DFT results

We ran r2SCAN on a neutral osmium-on-molybdenum antisite defect in A15 Mo3Os (32-atom cell) and found that its average nearest-neighbor outward relaxation at the defect site is -0.005 Å and its largest atomic shift in the host crystal is 0.035 Å.

When gallium incorporated on the tin sublattice in rhombohedral CdSnSb2 [R3m] (1 in 7) is calculated with PET-OMAD-S (machine-learned potential), the substitution energy is -0.07 eV.

We ran PBE+D3(BJ) on a neutral arsenic-on-phosphorus antisite defect in orthorhombic Al3PAs2 [Imm2] (30-atom cell, from the pure elements) (remark: doubtful: it includes the strain energy of another functional's geometry) and found that its E_form is 0.33 eV.

We ran PBEsol on a (11-20) film of SrAl2Si2 (about 8 Å thick (on the ordered crystal's own axes)) and found that its unit-cell edge length a is 7.240 Å, its lattice parameter b is 7.339 Å, its average nearest-neighbor distance ⟨dNN⟩ is 2.599 Å and its vertical height h between the lowest and highest atoms is 6.521 Å.

When the (110) tetragonal HfTi2N3 surface [I4/mmm] (8.7 Å film) is calculated with PBE, the E_surf is 1.34 J/m².

When a neutral vacancy on the nitrogen sublattice (site 3 of 4) in monoclinic Ta3Nb3C2N4 [Cm] (36-atom cell) is calculated with PBEsol, the DOS near EF (about ±0.4 eV) is 0.363 states/eV per atom.

Experiment gives HfCl4 (P2/c) a volume of 27.35 Å³/atom (diffraction). We ran PET-OMat-S+D3(BJ) (machine-learned potential) on monoclinic HfCl4 [P2/c] and found that its V/N is 27.4 Å3/atom.

When a neutral Sn vacancy (next to 4 Ge) in SnGe [P-3m1] (32-atom cell) is calculated with r2SCAN, the average nearest-neighbor outward relaxation at the defect site is -0.165 Å and the largest atomic shift in the host crystal is 0.483 Å.

When a neutral hydrogen interstitial defect in monoclinic BaTiO3 [Pm] (30-atom cell) is calculated with PBEsol (remark: doubtful: the cells may differ in a second way, such as a distortion that only some of them made, so their differences needn't come from the stated change), the largest atomic shift in the host crystal is 0.148 Å.

When rhombohedral Ti3Mo3Co7 [R3m] is calculated with MACE-MPA-0 (machine-learned potential), the elastic constant C44 is 53.51 GPa and the Hill-averaged Poisson ratio is 0.345.

When the (100) monoclinic RuCoSi2 surface [P21] (9.1 Å film) is calculated with PBEsol, the average nearest-neighbor distance ⟨dNN⟩ is 2.307 Å, the vertical distance between the film's topmost and bottommost nuclei is 7.960 Å and the shortest interatomic distance is 2.287 Å.

We ran PBEsol on a (001)-oriented slab of Co2GaAs (about 9 Å thick (on the ordered crystal's own axes), with Pt for the outermost Co) (remark: doubtful) and found that its vacuum work function is 4.90 eV.

Experiment gives BaF2 (Fm-3m) a band gap of 10.5 eV. When cubic BaF2 [Fm-3m] is calculated with HSE06, the calculated bandgap energy is 8.57 eV.

When orthorhombic Cd3SSeTe [Imm2] is calculated with PBEsol, the calculated bandgap energy is 0.31 eV.

In the lab, Al2O3 (corundum (α), R-3c) shows a formation enthalpy of -399.09 kcal/mol, or -3.4612 eV/atom (298 K). We ran LDA on theta-Al2O3 [C2/m] (remark: doubtful: it includes the strain energy of another functional's geometry) and found that its formation energy from the elements is -3.37 eV/atom.

In the lab, Al3GaN4 (alloy, P63mc) shows a band gap of 5.2 eV (film, doped, 295 K, photoluminescence). When Al3GaN4 [Pm-3m] is calculated with MS2, the calculated widest band gap in the vicinity of the Fermi level is 2.120 eV and the calculated energy gap between occupied and unoccupied states is 2.120 eV.

We ran PBEsol on a two-dimensional (2D) nanosheet of rhombohedral NbS2 [R-3m] (2 layers) and found that its DOS near EF (about ±0.2 eV) is 0.579 states/eV per atom.

We ran LDA on MnVSi2 [P21] and found that its DOS near EF (about ±0.2 eV) is 0.907 states/eV per atom, its spin polarization near the Fermi level is 0.91 % and its maximum atom-resolved spin moment is 0.445 μ_B.

We ran LDA on a neutral vacancy on the silicon sublattice in trigonal CaAl2Si2 [P-3m1] (under +1% of biaxial strain in the (0001) plane, 30-atom cell) and found that its DOS near EF (about ±0.4 eV) is 0.226 states/eV per atom.

When oxygen incorporated on the nitrogen sublattice (next to 1 Al and 4 Sc) in trigonal ScAl2N3 [P-3m1] (1 in 18) is calculated with HSE03, the calculated widest band gap in the vicinity of the Fermi level is 2.552 eV and the calculated energy gap between occupied and unoccupied states is 0.000 eV.

We ran PBE+D3(BJ) on chlorine incorporated on the sulfur sublattice in hexagonal WSeS [P-6m2] (1 in 8) and found that its substitution energy is 1.68 eV.

We ran MACE-MPA-0 (machine-learned potential) on the (100) surface of CoNiSi4 [Pmmn] (5.6 Å film) and found that its E_surf is 1.42 J/m².

When CuInSSe [Cc] is calculated with PBE (remark: without LO-TO splitting), the maximum zone-center phonon frequency (no LO-TO splitting) is 286 1/cm.

In experiments on bulk Cs2O (R-3m), the smallest direct gap is 2.2 eV (powder, 4.2 K, optical absorption). When the (11-20) rhombohedral Cs2O surface [R-3m] (10.7 Å film) is calculated with PBE0@PBE, the calculated minimum direct band gap is 2.555 eV.

When the (010) orthorhombic WMo surface [Cmmm] (13.5 Å film) is calculated with PBEsol (remark: doubtful: it includes the strain energy of another functional's geometry), the E_surf is 3.45 J/m².

When a sheet of MgSnGe4O6 is calculated with HSE06 (remark: doubtful), the electron affinity χ is 2.52 eV.

We ran PBE+D3(BJ) on a neutral vacancy on the sulfur sublattice in trigonal InGa3Se3S [P3m1] (under +2% of biaxial strain in the (0001) plane (on the ordered crystal's own axes), 32-atom cell, from the pure elements) and found that its E_form is 3.43 eV.

We ran HSE06 on the (001) orthorhombic Mg2ZnO3 surface [Immm] (9.1 Å film) and found that its IP is 5.45 eV.

When monoclinic ScInAl4N6 [Cm] is calculated with LDA, the excess enthalpy over a mechanical mixture of Cm InAl2N3 and Cm ScAl2N3 is 0.913 meV/atom.

We ran GLLB-SC on monoclinic Ba2GeSe2TeS [Pm] and found that its calculated bandgap energy is 2.36 eV.

We ran PBEsol on the (110) tetragonal AlInN2 surface [P4/mmm] (8.8 Å film) and found that its electron affinity χ is 3.31 eV.

We ran TPSS on trigonal InAlP2 [P3m1] and found that its directionally averaged hole effective mass (harmonic mean) is 0.318 m_0.